First-principles data

Within PET-MAD-S 1.6 (machine-learned potential), SnCd4Se2Te3 in R3m is found to have a volume of 26.7 Å³ per atom.

La2Hf2O7 in #12 was studied in r2SCAN+D3(BJ)-ATM (remark: doubtful), where its hole mass (harmonic mean over directions) equals 1.807 m_e.

In experiments on Ta2C (P-3m1), the volume is 13.77 Å³/atom (293 K, diffraction). Within HISS, alpha-Ta2C in P-3m1 is found to have a volume of 13.6 Å³ per atom.

Within MS0, ordered GaSe0.75S1.25 in #1 (remark: doubtful: it includes the strain energy of another functional's geometry) is found to have an energy of mixing from GaSe2 and GaS2 in the P1 structure of 3.667 meV/atom.